Simulation summary

According to RPBE, PtCo2RuSi8 [P4/mmm, tetragonal] has a mean atomic volume of 15 Å³/atom. At the GFN1-xTB (tight binding) level, zinc blende InP shows a mean atomic volume of 27 Å³/atom. In the lab, InP (F-43m) shows a volume of 25.27 Å³/atom (diffraction). According to r2SCAN+rVV10, NiW2 [Fm-3m] has a mean atomic volume of 16 Å³/atom. According to GFN1-xTB (tight binding), Ti4CN3 [C2/m, monoclinic] has a mean atomic volume of 9 Å³/atom. At the SevenNet-l3i5 (machine-learned potential) level, cubic ZrO2 [Fm-3m, cubic] shows a mean atomic volume of 11 Å³/atom. In experiments on it, the volume is 10.99 Å³/atom (diffraction). According to rev-vdW-DF2, Ti2ZrN3 [P-3m1, trigonal] (ε_[0001] = +1.5%, uniaxial) has a mean atomic volume of 10 Å³/atom. According to PET-OMat-S (machine-learned potential), Al3P2Sb [P3m1, trigonal] has a mean atomic volume of 24 Å³/atom. According to PBEsol, Na2H8AsPO10 [Pm, monoclinic] (P = 6 GPa) has a mean atomic volume of 9 Å³/atom. According to PBE+D3(BJ), ordered Bi2S0.5Se0.5Te2 [C2/m, monoclinic] (P = 8 GPa) has a mean atomic volume of 27 Å³/atom. At the PBE level, ordered CdS0.5Se0.5 [R3m, rhombohedral] shows a mean atomic volume of 28 Å³/atom. According to PBE, Cd4Hg2SeS5 [P3m1] (+4.5% biaxial strain in the (11-20) plane) has a mean atomic volume of 29 Å³/atom. According to PBEsol, ZrPtSi [Pnma] (+1.5% biaxial strain in the (001) plane) has a mean atomic volume of 16 Å³/atom. Measurements on unstrained ZrPtSi (Pnma) find a volume of 16.17 Å³/atom (295 K, diffraction). According to PBEsol, NbHf2N3 [I4/mmm, tetragonal] (ε_[001] = -2.4%, uniaxial) has a mean atomic volume of 11 Å³/atom. According to PET-MAD-S 1.6+D3(BJ) (machine-learned potential), rutile MgF2 [P42/mnm] has a mean atomic volume of 11 Å³/atom. In the lab, it shows a volume of 10.87 Å³/atom (diffraction). At the PBE level, BiAgPCl [Pm, monoclinic] (P = 1.5 GPa) shows a mean atomic volume of 23 Å³/atom. According to MACE-MPA-0 (machine-learned potential), Pb2Au [I4/mcm] has a mean atomic volume of 27 Å³/atom. In the lab, it shows a volume of 25.13 Å³/atom (diffraction).